Computed values

1. (01-12) rhombohedral Nb2O3F3 surface in R-3m, No. 166, terminated by a half layer of OF, with Nb beneath: r2SCAN tensile surface stress averaged over directions 0.5 N/m
2. (001) orthorhombic Sc3SbO7 surface in C2221, No. 20, Sc2O3-terminated, with 2 O beneath, from the bulk band edges: r2SCAN electron affinity 1.20 eV
3. Sr2.238Ca0.762SnO in Pm-3m, No. 221, random-alloy phase: r2SCAN+rVV10 volume 25.7 Å³/atom
4. ScMg2Ag in F-43m, (100) surface, ending in ScMg over MgAg: r2SCAN work function 3.40 eV
5. Bi6HfO8(PO4)2 in C2, Cl on O's site, site 4c at 0.14 0.46 0.41: r2SCAN with HSE06 band edges transition level above valence band (+1/-1) 3.39 eV, transition level below conduction band (+1/-1) 0.72 eV
6. CaFe5O7 in Cmcm, (001) surface, ending in Fe over O, from the bulk band edges: r2SCAN+U ionization potential 5.28 eV
7. (100) orthorhombic AlMgON surface in Pca21, No. 29, MgAlN-terminated, with O beneath: r2SCAN filled surface states above valence top 0.51 eV, empty surface states below conduction bottom 0.50 eV, tensile surface stress averaged over directions -1.3 N/m
8. trigonal Mg4Sb2O9 in P-3c1, No. 165, point defect O(i): HSE06 transition level above valence band (+2/+1) 0.35 eV, transition level below conduction band (+2/+1) 4.47 eV, transition level above valence band (+1/0) 0.67 eV, transition level below conduction band (+1/0) 4.16 eV, transition level above valence band (0/-2) 3.74 eV, transition level below conduction band (0/-2) 1.08 eV
9. orthorhombic Sn4Pd in Ccce, No. 68: r2SCAN volume 24.1 Å³/atom [expt.: volume = 23.55 Å³/atom (diffraction)]
10. orthorhombic SmSeO3Cl in Pnma, No. 62, point defect C(O), 4c (0.25, 0.25, 0.81): r2SCAN with HSE06 band edges (remark: further charges may be stable) emission width at 300 K (hole capture at charge 0) 0.58 eV
11. orthorhombic CrSBr in Pmmn, No. 59: r2SCAN+rVV10 layer net moment 3 μB per formula unit, layer thickness between outermost nuclei 5.61 Å, layer strain when freed -0.2 %, layer spacing in the crystal 7.96 Å, shortest contact between layers 3.80 Å
12. triclinic C17H17ClN2O3 in P-1, No. 2, point defect V(H), chemical potentials from equilibrium with the compound's decomposition products, position 2i, (x, y, z) = (0.14, 0.57, 0.31): r2SCAN+rVV10 with HSE06 band edges (remark: further charges may be stable) formation energy with Fermi level at valence band top (charge +1) 0.91 eV, formation energy with Fermi level at valence band top (charge 0) 1.29 eV
13. (111) Heusler InAg2La surface, terminated by a half layer of Ag, with In beneath: r2SCAN work function 4.09 eV
14. monoclinic SiSeS in P21/c, No. 14, point defect F(Se), Δμ at the growth limit of lowest defect ΔH_f: r2SCAN+rVV10 with HSE06 band edges formation energy with Fermi level at valence band top (charge +1) 0.16 eV, formation energy with Fermi level at valence band top (charge 0) 1.74 eV, formation energy with Fermi level at valence band top (charge -1) 3.96 eV
15. (001) tetragonal Ni2La3P2N3 surface in I4/mmm, No. 139, N-terminated, with La beneath and, on the other side, LaN-terminated, with N beneath: r2SCAN mean surface energy 0.89 J/m², mean tensile surface stress averaged over directions 2.3 N/m
16. (100) orthorhombic Sc3P2 surface in Pnma, No. 62, Sc-terminated, with ScP beneath: r2SCAN tensile surface stress averaged over directions 0.0 N/m
17. rutile SnO2 in P42/mnm, Sb on Sn's site next to a vacancy of Sn: HSE06 (remark: Sb_Sn–v_Sn can rearrange into a lower defect; v_Sn(-4) may not be converged; v_Sn can rearrange into a lower defect) binding energy (positive if they attract) (Sb_Sn(+1) + v_Sn(-4) → Sb_Sn–v_Sn(-3)) 1.98 eV
18. α-GaN, V(N)–V(Ga): HSE06 binding energy (positive if they attract) (v_Ga(+1) + v_N(+2) → v_Ga–v_N(+3)) 1.91 eV, binding energy (positive if they attract) (v_Ga(0) + v_N(+1) → v_Ga–v_N(+1)) 2.13 eV, binding energy (positive if they attract) (v_Ga(-1) + v_N(+1) → v_Ga–v_N(0)) 2.32 eV, binding energy (positive if they attract) (v_Ga(-2) + v_N(+1) → v_Ga–v_N(-1)) 2.62 eV, binding energy (positive if they attract) (v_Ga(-3) + v_N(+1) → v_Ga–v_N(-2)) 3.01 eV
19. w-BN in P63mc, O on N's site: r2SCAN with HSE06 band edges emission width at 300 K (hole capture at charge -1) 1.13 eV
20. (010) triclinic Ga2Zn3CdAg2S8 surface in P1, No. 1, Zn2S-terminated, with S beneath, from the bulk band edges: HSE06 ionization potential 6.74 eV
21. orthorhombic SnMg2GeN4 in Pmn21, No. 31, neutral point defect V(Mg), Mg-rich limit: r2SCAN unrelaxed formation energy 7.36 eV, change of net moment 2 μB
22. orthorhombic La3SbS6 in Cmc21, No. 36, point defect Mg(La), site multiplicity 8, Wyckoff letter b, coordinates 0.19, 0.4, 0.08: HSE06 (remark: further charges may be stable) transition level above valence band (+1/-1) 0.42 eV, transition level below conduction band (+1/-1) 1.57 eV
23. orthorhombic CuCaO2 in Cmmm, No. 65, neutral point defect V(Ca), Ca-rich limit: r2SCAN (remark: Another defect let the crystal relax to a form that is 9 meV per atom lower, so the crystal is unstable at 0 K, and these numbers are for the undistorted form) formation energy 6.13 eV
24. Li2Ca3N6 in Pmma, (140) surface, ending in 0.5 Ca (out of CaN) over 0.5 N (out of 2 N), half a plane of N, 0.5 N (out of CaN), half a plane of Li, Ca, half a plane of Li, CaN0.5 (out of CaN), 2 N, 1.5 N (out of 2 N), Ca0.5N (out of CaN) and Li: r2SCAN work function 2.50 eV
25. orthorhombic ZnCdO2 in Pna21, No. 33, point defect V(Zn): r2SCAN with HSE06 band edges (remark: further charges may be stable) unpaired electrons (charge +2) 0.00, unpaired electrons (charge 0) 0.00, unpaired electrons (charge -1) 1, unpaired electrons (charge -2) 0.00
26. CdI2-type NiO2, point defect V(O): r2SCAN+rVV10 with HSE06 band edges emission width at 300 K (hole capture at charge -1) 0.27 eV
27. CeB2O4Cl in P-1, (011) surface, ending in O over BO, from the bulk band edges: r2SCAN+U electron affinity 3.78 eV
28. marcasite-type RuP2 in Pnnm, No. 58, point defect O(P), Δμ at the growth limit of lowest defect ΔH_f: r2SCAN with HSE06 band edges formation energy with Fermi level at valence band top (charge +1) 1.52 eV
29. (001) tetragonal AlIn2Sb3 surface in I-4m2, No. 119, terminated by a half layer of In, with Sb and In beneath, from the bulk band edges: r2SCAN+rVV10 ionization potential 4.49 eV
30. baddeleyite (ZrO2), La(Zr)–Cl(O): r2SCAN transition level above valence band (+4/+2) -0.16 eV, transition level above valence band (+2/0) -0.01 eV, transition level above valence band (0/-1) 4.11 eV
31. HfZrO4 in Pc, Mg on Hf's site next to Sr on Hf's site, an ordered alloy: HSE06 (remark: the host may rearrange around Mg_Hf–Sr_Hf(+1)) net spin moment (charge +1) 1 μB
32. cubic Ir3La3O11 in Pn-3, No. 201, dilute limit of Mo doping: r2SCAN (remark: it replaces Ir; with a chemical potential of -0.71 eV for the replaced atom) heat of solution from its element -5.04 eV